Simulation summary

B3LYP gives Cu7N16P8Pd [I-4] a theoretical energy band gap of 2.49 eV.

HSE06 predicts that HgS4Zn3 [Pmn2_1] has a theoretical energy band gap of 2.46 eV.

r2SCAN predicts that Br3NaSr [Cmcm] has a theoretical energy band gap of 4.90 eV.

HSE06 predicts that GaKO6Si2 leucite [I4_1/a] has a theoretical energy band gap of 6.26 eV.

HSE06 gives AsO5P [P2_12_12_1] a theoretical energy band gap of 4.54 eV.

r2SCANh predicts that AgRhS2 [P2_1/m] has a theoretical energy band gap of 1.57 eV.

r2SCAN+rVV10 gives stannite Cu2MgSe4Sn a theoretical energy band gap of 0.22 eV.

r2SCAN gives Ga4AlN5 [I-4m2] a theoretical energy band gap of 2.58 eV. In experiments on Al0.2Ga0.8N (alloy, P63mc), the optical gap is 3.88 eV (film, 298 K, n-type, on sapphire, transmission cut-off near 320 nm, optical transmission).

HSE06 predicts that Ag2HgI2S [Cmc2_1] has a theoretical energy band gap of 2.42 eV.

r2SCAN gives Co2Pt3 [I4/mmm] a theoretical energy band gap of 0.00 eV.

HSE06 gives O6TiZr2 [Pbcn] a theoretical energy band gap of 5.06 eV.

r2SCAN gives N2Ti4Zn [P6_3/mmc] a theoretical energy band gap of 0.00 eV.

evGW0 gives Pt2S3Tl [P-3m1] a theoretical energy band gap of 1.39 eV.

r2SCAN0 predicts that O32RbSr23Zr4 [Cmmm] has a theoretical energy band gap of 1.15 eV.

r2SCANh gives O48PoPt8Sr8Te7 [P312] a theoretical energy band gap of 2.74 eV.

r2SCAN+rVV10 predicts that As3Ti5 [Pnma] has a theoretical energy band gap of 0.00 eV.

HSE06 gives AgHf12Sn3O32 [P1] a theoretical energy band gap of 1.67 eV.

HSE06 predicts that Ag2GaInTe4 [I-4] has a theoretical energy band gap of 1.10 eV. In the lab, AgGa0.5In0.5Te2 (alloy, I-42d) shows a band gap of 1.14 eV (film, optical absorption).

r2SCAN predicts that In5Mg2 [C2/c] has a theoretical energy band gap of 0.00 eV.

HSE06 predicts that Ag16CrHg8S24Se8Sn7 [Cm] has a theoretical energy band gap of 0.93 eV.

HSE06 gives LaO4Ta [P2/c] a theoretical energy band gap of 5.54 eV.

DD-RSH-CAM predicts that zabuyelite (CLi2O3) [C2/c] has a theoretical energy band gap of 10.87 eV. In experiments on CLi2O3 (C2/c), the optical gap is 7.5 eV (roughly, between 7.1 and 7.6 eV by the onset's assumed shape, at 295 K, by reflection electron energy loss spectroscopy).

G0W0 with spin-orbit coupling gives chalcopyrite As2MgSn a theoretical energy band gap of 1.42 eV.

r2SCAN predicts that GeO5Sr3 [I4/mcm] has a theoretical energy band gap of 3.43 eV.